Calculated properties

Calculations on W₃Mo₂N₅ in Cm (biaxial ε∥ = +1%, (001) plane) with PET-OMat-S (machine-learned potential) yield a volume of 10 Å³ per atom.
Calculations on In₂AlSbAs₂ in Imm2 with PET-OMat-S (machine-learned potential) yield a volume of 30 Å³ per atom.
Calculations on Mn5Fe2Pt7 in P4/mmm with r²SCAN (remark: not the ground state) yield a volume of 15 Å³ per atom.
Calculations on chalcopyrite LiInSe₂ in I4̄2d with PET-MAD-S 1.6+D3(BJ) (machine-learned potential) yield a volume of 26 Å³ per atom.
Calculations on CaSeO₃ in P2₁/c (biaxial ε∥ = +1.5%, (010) plane) with r²SCAN yield a volume of 15 Å³ per atom.
With r2SCAN+D3(BJ), we obtain for TeAsCl in P3m1 a volume of 27 Å³ per atom.
With GGA-PBEsol, we obtain for Ge₃SeTe₂ in Pmmn (biaxial ε∥ = -1%, (100) plane) a volume of 24 Å³ per atom.
Calculations on SnPt₂SSe₅ in P3m1 (biaxial ε∥ = -2.4%, (0001) plane) with HSE06+D3 yield a volume of 22 Å³ per atom.
With GGA-PBEsol, we obtain for BaSrAgSb in F4̄3m a volume of 32 Å³ per atom.
With r²SCAN, we obtain for WBO₄ in I4̄ a volume of 16 Å³ per atom.
Calculations on CaPb₄Te₂Se₃ in Cm with HSE06 yield a volume of 31 Å³ per atom.
Calculations on C₃H₁₂AlN in R3m (at 3 gigapascals) with optB88-vdW yield a volume of 8 Å³ per atom.
Calculations on Ti₂Cu₇ in C2/m with EAM (force field) yield a volume of 13 Å³ per atom.
Calculations on Li₅SbO₅ in C2/m with MACE-MPA-0 (machine-learned potential) yield a volume of 10 Å³ per atom. Measurements on it find a volume of 9.64 Å³/atom (diffraction).
With HSE06, we obtain for FeNi₇ in P6̄m2 a volume of 11 Å³ per atom.
With r²SCAN, we obtain for Sr2PdLiAs2 in P-6m2 (+1% uniaxial strain along [010]) a volume of 24 Å³ per atom.
With r²SCAN, we obtain for Y₃AlTe₆ in R3̄ (at 2 gigapascals) a volume of 31 Å³ per atom.
With GGA-PBEsol, we obtain for Zr2VGe6 in C222 a volume of 17 Å³ per atom.
With r²SCAN, we obtain for B₄P₃As in R3m a volume of 12 Å³ per atom.
With PBEsol+D3, we obtain for simple hexagonal Si in P6/mmm (started as P6/mmm) a volume of 15 Å³ per atom. Experiment gives Si (Fd-3m) a volume of 20.02 Å³/atom (300 K, diffraction).
With r2SCAN+D3(BJ), we obtain for Cu₂RhCl₆ in R3̄ a volume of 21 Å³ per atom.
With MACE-MPA-0 (machine-learned potential), we obtain for YbBiO2 in R-3m a volume of 18 Å³ per atom.
With r2SCAN+D3(BJ), we obtain for CdSn₂O₃ in P4mm a volume of 17 Å³ per atom.
Calculations on CrGa in P213 with GGA-PBEsol (remark: not the ground state; doubtful) yield a volume of 13 Å³ per atom. Experimentally, CrGa (R-3m) has a volume of 13.78 Å³/atom (diffraction).